Calculated properties

When CeNi2 in Fd-3m is calculated with r2SCAN meta-GGA, the bulk elastic modulus is 134 GPa.
We ran r2SCAN meta-GGA on orthorhombic cobalt monophosphide and found that its bulk elastic modulus is 200 GPa.
We ran r2SCAN meta-GGA on Hg1 Pd3 S4 in Pm3̄n, #223 and found that its bulk elastic modulus is 112 GPa.
When CoBe in Pm-3m (no spin) is calculated with r2SCAN meta-GGA, the bulk elastic modulus is 216 GPa.
We ran DFT (PBE) on lutetium sulfide in Fddd, #70 and found that its bulk elastic modulus is 51 GPa.
We ran r2SCAN+rVV10 on clinocervantite (antimony tetroxide) and found that its bulk elastic modulus is 109 GPa. In experiments on SbO2 (C2/c), the bulk modulus is 105 GPa (powder, 296 K, synchrotron XRD in a diamond anvil cell).
We ran r2SCAN meta-GGA on Ir1 Mo1 in P4/mmm, #123 and found that its bulk elastic modulus is 335 GPa.
We ran r2SCAN+rVV10 on Ag3 Au2 In5 Se10 in Cm, #8 and found that its bulk elastic modulus is 34 GPa.
We ran r2SCAN meta-GGA on Mg1 O6 Te1 Ti1 in P4₂nm, #102 and found that its bulk elastic modulus is 184 GPa.
When Al8 C3 N4 in R3̄m, #166 is calculated with DFT (PBE), the bulk elastic modulus is 170 GPa.
We ran r2SCAN+rVV10 on Cl5 F2 In1 Sc2 in C2/m, #12 and found that its bulk elastic modulus is 27 GPa.
We ran r2SCAN meta-GGA on FeB-type YNi in Pnma, #62 and found that its bulk elastic modulus is 82 GPa.
When Mg2 N5 Nb1 Ti2 in I4₁/a, #88 (without spin polarization) is calculated with r2SCAN meta-GGA, the bulk elastic modulus is 238 GPa.
We ran r2SCAN meta-GGA on Al1 K2 Na1 P2 in Ibam, #72 and found that its bulk elastic modulus is 28 GPa.
When BeB2O4 in Cc is calculated with r2SCAN meta-GGA, the bulk elastic modulus is 245 GPa.
When Co1 F6 Rh1 in R3̄, #148 (without spin polarization) is calculated with r2SCAN meta-GGA, the bulk elastic modulus is 77 GPa.